First-principles data

- tetragonal Ag9Cu in P4/m: SCAN+rVV10 computed VBM–CBM gap 0.0 eV
- monoclinic GdP5(001) surface in P21/m, 5.2 Å film: r2SCAN highest spin magnetic moment among all atomic sites 7.120 Bohr magnetons
- rhombohedral ZnAl4As4Se(11-20) surface in R3m, 6.0 Å film: sX-LDA computed VBM–CBM gap 0.8 eV
- Sc2Pd2Ag in P4/mbm, (100) surface, 3.7 Å film: HISS (remark: doubtful: it includes the strain energy of another functional's geometry) γ_surf 1.5 J/m^2
- hexagonal BaSr2Au6 in P6/mmm: PBEsol elastic modulus C44 23.41 GPa, Poisson's ratio (Hill) 0.344, polycrystalline P-wave velocity 2.792 km s⁻¹, transverse wave speed cT in a polycrystalline solid 1.360 km s⁻¹, Debye temperature (elastic) 154.9 K
- tetragonal Ru4Rh5(100) surface in I4/mmm, 8.0 Å film: optB88-vdW (remark: doubtful: it includes the strain energy of another functional's geometry) γ_surf 2.8 J/m^2
- ZrTi2Sn2Se10 in C2/m: rVV10 formation energy per atom -0.8 eV per atom
- orthorhombic Ca3SiO in Imma, Ir replacing Ca (Ir_Ca) (10-fold site), 1 in 18: HSEsol computed ε(lowest unoccupied) − ε(highest occupied) 0.000 eV
- tetragonal Mg4ScRh5(110) surface in P4/mmm, 4.4 Å film: r2SCAN computed VBM–CBM gap 0.0 eV
- monoclinic RhSbO4 in P21/c: BLYP computed smallest direct gap 0.597 eV
- orthorhombic SrTeO4 in Pbcn: HSE06 mean atomic volume 15 Å³ per atom [measured: volume 15.40 Å³/atom (295 K, diffraction)]
- cubic Sr2AuSb(110) surface in Fm-3m, 11.0 Å film: PBEsol γ_surf 0.6 J/m^2
- cubic VIr3 in Pm-3m: HSE06 computed VBM–CBM gap 0.0 eV
- HfTaCN in P3m1, (11-20) surface, 9.3 Å film: r2SCAN average distance from each atom to its closest neighbor 2.141 angstrom, slab thickness between the outermost nuclei 7.899 angstrom, separation of the closest pair of atoms 2.044 angstrom
- trigonal BaCu2GeS4 in P3121, neutral S vacancy (V_S) (site 2 of 2), 24-atom cell: LDA computed largest gap near EF 1.393 eV, computed ε(lowest unoccupied) − ε(highest occupied) 1.393 eV [measured: undoped BaCu2GeS4 (P3121): band gap 2.47 eV (powder)]
- rhombohedral CaBi2ZrO6 in R3, Cd replacing Bi (Cd_Bi) (site 2 of 2), 1 in 8: PBEsol substitutional energy 1.7 eV
- tetragonal LaAuGa2Al4 in P4/mmm, Cd replacing Ga (Cd_Ga), 1 in 8: r2SCAN density of states within about 0.4 eV of the Fermi energy 0.222 states/eV per atom
- triclinic Pd3Bi2MnO8 in P-1, Cd replacing Bi (Cd_Bi), 1 in 4: HSE06 density of states within about 0.4 eV of the Fermi energy 0.032 states/eV per atom, spin polarisation in the vicinity of the Fermi level 11.47 %, cell spin magnetic moment 5 Bohr magnetons, highest spin magnetic moment among all atomic sites 2.810 Bohr magnetons
- VPt3Se5Te3 in P3m1: r2SCAN+D3(BJ) density of states within about 0.4 eV of the Fermi energy 0.341 states/eV per atom, spin polarisation in the vicinity of the Fermi level 49.94 %, highest spin magnetic moment among all atomic sites 1.915 Bohr magnetons
- tetragonal Mg4Rh3Cu(100) surface in I4/mmm, 6.6 Å film: HISS computed VBM–CBM gap 0.0 eV
- tetragonal La4YSe5(110) surface in I4/mmm, 6.0 Å film: PBEsol γ_surf 0.5 J/m^2
- monoclinic ScAu8Ga2(001) surface in C2/m, 6.5 Å film: HSE06 density of states within about 0.2 eV of the Fermi energy 0.307 states/eV per atom
- monoclinic Pd5Se(010) surface in C2/m, 4.3 Å film: HISS density of states within about 0.2 eV of the Fermi energy 0.533 states/eV per atom
- orthorhombic TaTi2Fe3As3 in Amm2: PBEsol computed VBM–CBM gap 0.0 eV
- trigonal Mg3Nb6O11 in P-3m1, Br replacing O (Br_O) (next to 1 Mg and 3 Nb), 1 in 22: mTASK (remark: doubtful) cell spin magnetic moment 0.427 Bohr magnetons, highest spin magnetic moment among all atomic sites 0.043 Bohr magnetons
- trigonal NbSn3S8 in P3m1, I replacing S (I_S) (site 3 of 8), 1 in 24: r2SCAN+SOC density of states within about 0.4 eV of the Fermi energy 0.284 states/eV per atom
- monoclinic LiYI4 in P2/m, 2D form, 2 layers: HSE06+D3 cleaving energy 0.1 J/m^2
- Ni3P in Cmcm, (001) surface, 16.4 Å film: r2SCAN+rVV10 work function φ 4.1 eV
- triclinic Mg2CdZn3Te6 in P1, neutral Zn vacancy (V_Zn) (site 2 of 3), 24-atom cell: r2SCAN (remark: doubtful: the moment doesn't fit the electron count, so bands are partly filled on this k-mesh) cell spin magnetic moment 1.637 Bohr magnetons, highest spin magnetic moment among all atomic sites 0.260 Bohr magnetons
- stannite-type Cu2ZnSnSe4, Pd replacing Cu (Pd_Cu), 1 in 8: r2SCAN+rVV10 substitutional energy 0.8 eV
- monoclinic ordered Cd0.25Zn0.75S0.5Se0.5 in Cm, Cu replacing Cd (Cu_Cd), 1 in 4: r2SCAN cell length a 13.18 angstrom, unit cell dimension b 3.949 angstrom, length of lattice vector c 6.855 angstrom, avg. dopant–NN distance (4 neighbors) 2.330 angstrom, relative change in volume per atom -2.339 %
- L12 AuCu3 in Pm-3m, Ge substituting for Au, 1 in 8: HSE06 density of states within about 0.4 eV of the Fermi energy 0.226 states/eV per atom